Computed values

[PBE+D3(BJ)] calcium magnesium iodide CaMg2I6 (C2/m), two-dimensional crystal, 2 layers: valence band maximum below the vacuum level = 6.39 eV
[optB88-vdW] 2H-WTe2 (P6_3/mmc), two-dimensional crystal, 1 layer: valence band maximum below the vacuum level = 4.71 eV
[PBE+D3(BJ)] lithium aluminum oxide LiAlO2 (P4_12_12), (001) surface plane, 9.4 Å film: valence band maximum below the vacuum level = 6.29 eV
[LDA] GeSiO4 (P-42_1m), (100) surface plane, 8.6 Å film: valence band maximum below the vacuum level = 8.76 eV
[HSE06@PBE] Pb2SSe (P4/mmm), (110) surface plane, 9.2 Å film: valence band maximum below the vacuum level = 4.78 eV
[vdW-DF2] chalcopyrite AgGaSe2 (I-42d), (110) surface, 6.3 Å film: valence band maximum below the vacuum level = 5.99 eV
[GGA-PBE] MnPS3, two-dimensional crystal: valence band maximum below the vacuum level = 5.28 eV
[HSE] SnSSe (I41md), (110) surface, 10.6 Å film: valence band maximum below the vacuum level = 6.32 eV
[GGA-PBE] CuPt-ordered InGaSb2 (R3m), (11-20) surface plane, 11.4 Å film: valence band maximum below the vacuum level = 4.52 eV
[r²SCAN] tin silicide SnSi3 (Fmm2), (010) surface plane, 19.3 Å film, hydrogen-capped: valence band maximum below the vacuum level = 4.40 eV
[r2SCAN+D3(BJ)-ATM] LaTaO4 (P2/c), (010) surface, 5.7 Å film: valence band maximum below the vacuum level = 7.08 eV
[GGA-PBE] Ga2TeSe, sheet (remark: doubtful): valence band maximum below the vacuum level = 5.60 eV
[HSE] Al5P3As2 (R3m), (11-20) surface plane, 5.9 Å film: valence band maximum below the vacuum level = 5.94 eV
[RPBE+D3] Sn3SSe5 (R3), two-dimensional crystal, 2 layers (remark: doubtful): valence band maximum below the vacuum level = 6.20 eV
[GGA-PBEsol] cotunnite-type CaH2 (Pnma), (010) surface plane, 3.6 Å film: valence band maximum below the vacuum level = 5.45 eV
[GGA-PBE] InGa3Te2SeS, two-dimensional crystal (remark: doubtful): valence band maximum below the vacuum level = 5.36 eV
[rev-vdW-DF2] CdI2-type MnI2, two-dimensional crystal, 1 layer (remark: not the ground state): valence band maximum below the vacuum level = 5.52 eV
[r²SCAN] Pb6SeS5 (C2/m), (010) surface plane, 19.2 Å film: valence band maximum below the vacuum level = 4.49 eV
[LDA] mercury zinc telluride HgZn2Te3 (P3m1), (11-20) surface plane, 8.8 Å film: valence band maximum below the vacuum level = 5.31 eV
[GGA-PBEsol] ferroelectric LiTaO3, (11-20) surface plane, 7.7 Å film: valence band maximum below the vacuum level = 7.04 eV
[GGA-PBEsol] copper oxide Cu2O (Pn-3m), (111) surface plane, 4.9 Å film: valence band maximum below the vacuum level = 5.25 eV [experimental value: ionisation energy = 5.78 eV ((111) face, 90 K, 6 eV laser photoemission)]
[HSE] SnGe2SeTe2 (P3m1), (11-20) surface plane, 4.1 Å film: valence band maximum below the vacuum level = 4.85 eV
[PBE+D3] Ga2SeS (P3m1), two-dimensional crystal, 1 layer (remark: doubtful): valence band maximum below the vacuum level = 6.19 eV
[LDA] indium aluminum antimonide InAlSb2 (R3m), (11-20) surface plane, 9.1 Å film: valence band maximum below the vacuum level = 4.82 eV